When boron nitride (P-6m2) is calculated with DFT (LDA), the cell volume per atom is 8.5 Å³/atom. In the lab, BN (F-43m) shows a volume of 5.91 Å³/atom (diffraction).